| compound | symmetry | case | functional | remark | result | experimental value |
|---|---|---|---|---|---|---|
| Ba$_2$GeTe$_5$ | Cm, no. 8 | - | PET-OMat-S (machine-learned potential) | - | G$_H$ 8.42 GPa; E$_{VRH}$ 22.21 GPa; Poisson's ratio (Voigt–Reuss–Hill average) 0.319; polycrystalline longitudinal elastic wave velocity v$_l$ 2.461 km/s; polycrystalline shear wave velocity 1.268 km/s; θ$_D$ from elastic constants 124.6 K | - |
| Hg5ZnS5Te | Cm | - | PET-OMat-S (machine-learned potential) | - | lowest zone-center optical phonon frequency (negative if imaginary) -53.76 cm^-1 | - |
| TiCo$_3$Al$_2$ | P4/mmm, no. 123 | - | PET-OMat-S (machine-learned potential) | - | bulk modulus K 169 GPa | - |
| Ga$_2$Al$_2$BP$_5$ | R3m, no. 160 | (10-10) plane strained biaxially by +1.5% | GFN1-xTB (tight binding) | - | strain energy per atom 4.068 meV atom⁻¹; average in-plane stress (tensile positive) 2.161 GPa | - |
| Cu3MoAs2 | P-4m2 | - | r2SCAN | without LO-TO splitting | highest Γ-point phonon frequency 261 cm^-1 | - |
| cubic Laves phase LaPt$_2$ | - | - | HSE06 | - | formation energy per atom -1.22 eV per atom | - |
| ScGeSbS$_4$ | R3m, no. 160 | - | HSE06 | doubtful: it includes the strain energy of another functional's geometry | formation energy per atom -0.84 eV per atom | - |
| Sc2CdGa | Fm-3m | - | MACE-MPA-0 (machine-learned potential) | - | lowest zone-center optical phonon frequency (negative if imaginary) 103.3 cm^-1 | - |
| V2Pd5Rh | I4/mmm | - | vdW-DF2 | - | DOS near E$_F$ (about ±0.2 eV) 1.237 states/eV per atom; spin polarization near E$_F$ 69.82 %; maximum local spin moment 1.179 μ_B | - |
| β-Y$_2$Si$_2$O$_7$ | - | - | r2SCAN | - | lattice parameter a 6.882 Å; cell parameter along the b axis 8.993 Å; c 4.736 Å; D$_{calc}$ 4.004 g/cc; average nearest-neighbor distance 1.741 Å; β (conventional cell) 101.8 degrees | a = 6.873, b = 8.97, c = 4.718 Å (298 K, on the paper's own axes), density = 4.05 g/cm³ (keiviite, monoclinic, thortveitite group) |
| MgScGaS4 | Imma | - | PBEsol | - | theoretical smallest direct gap 0.309 eV | - |
| Sr$_2$PtO$_4$ | Imma, no. 74 | - | PBEsol | doubtful | static ε$_r$ 10.6 | - |